First-principles data

Calculations on orthorhombic SrKB3O6 in C222_1 with r2SCAN yield a calculated direct gap Eg^dir of 5.04 eV.
Calculations on the (0001) face of hexagonal WIn7Ni14Te14 in P6_3/m with r2SCAN (remark: on the W side of (0001), with the saddle 0.06 eV below the gas) yield a r2SCAN activation energy for CH4 dissociation from the gas phase of 0.00 eV.
With r2SCAN, we obtain for B2O3 in Cmcm a compression modulus of 51 GPa. As measured, B2O3 (amorphous) has a bulk modulus of 12.1 GPa (293 K).
Calculations on the (001) face of tetragonal Ag3Mg in I4/mmm with r2SCAN yield a surface formation energy of 1.01 J/m².
Calculations on the (100) face of orthorhombic HfO2 in Pbca with r2SCAN yield a surface formation energy of 1.59 J/m².
With r2SCAN+rVV10, we obtain for the (2-10) face of triclinic ordered MgIn0.75Al1.25S4 in P-1 (remark: may be polar) a surface formation energy of 0.79 J/m².
Calculations on L10 ZnPd in P4/mmm with r2SCAN yield an average volume per atom of 13.9 A^3/atom. Experimentally, it has a volume of 14.06 Å³/atom (diffraction).
With r2SCAN, we obtain for monoclinic In2Zn3O6 in P2_1/m a mass per unit volume of 6.29 g/cc, an E_compound − E_competing phases of 40 meV atom⁻¹ and a cohesive energy of 4.08 eV atom⁻¹.